First-principles data

At the r²SCAN+rVV10 level, rhombohedral BaHf(BO$_3$)$_2$ (space group R$\bar{3}$c) shows a B$_0$ of 104 GPa. According to r²SCAN, K2NiF4-type Rb$_2$MgF$_4$ (space group I4/mmm) has a B$_0$ of 47 GPa. According to r²SCAN, Fe2Ni (space group Cmcm) has a B$_0$ of 185 GPa. In experiments on Fe2Ni (alloy, Fm-3m), the bulk modulus is 101.6 GPa (298 K, adiabatic). At the r²SCAN level, orthorhombic GdLu$_3$O$_6$ (space group Ibca) shows a B$_0$ of 157 GPa. According to r²SCAN, Ta3SnC (space group Cmcm) has a B$_0$ of 191 GPa. According to GGA-PBEsol, α-PbO2-type GeO2 (space group Pbcn) has a B$_0$ of 240 GPa. Measurements on GeO2 (Pbcn) find a bulk modulus of 256 GPa (powder, diamond-anvil X-ray diffraction). According to r²SCAN, Wadsley–Roth Nb$_{12}$WO$_{33}$ has a B$_0$ of 170 GPa. At the r²SCAN level, tetragonal ScZrN$_2$ (space group P4/mmm) shows a B$_0$ of 242 GPa. At the r²SCAN level, monoclinic Sc$_6$S$_5$ (space group C2/m) shows a B$_0$ of 96 GPa. At the r²SCAN+rVV10 level, trigonal CaZn$_2$As$_2$ (space group P$\bar{3}$m1) shows a B$_0$ of 68 GPa. At the r²SCAN level, tetragonal Y$_2$ZrN$_3$ (space group I4/mmm) shows a B$_0$ of 194 GPa. At the GGA-PBEsol level, monoclinic AgNb$_2$Te$_4$ (space group C2/m) shows a B$_0$ of 65 GPa.